Simulation summary

MACE-MPA-0+D3(BJ) (machine-learned potential) gives Sc2SiGeSe6 in R3 (-4.5% biaxial strain parallel to (0001)) a volume of 22.1 Å³/atom.
PBEsol+U gives GaVO4 in F-43m a volume of 22.7 Å³/atom.
vdW-DF gives SbSeCl in R3m a volume of 32.4 Å³/atom.
WC predicts that Mg4Cd2TeSe5 in P1 has a volume of 28.3 Å³/atom.
r2SCAN+rVV10+SOC gives LaH2I in P-3m1 a volume of 20.8 Å³/atom.
r2SCAN gives CaWO4 in I41/a a volume of 13.1 Å³/atom. In experiments on it, the volume is 13.03 Å³/atom (diffraction).
optB88-vdW predicts that Sn5GeAs6 in Cm has a volume of 28.9 Å³/atom.
optB88-vdW predicts that Rb2BrI in R-3m has a volume of 44.9 Å³/atom.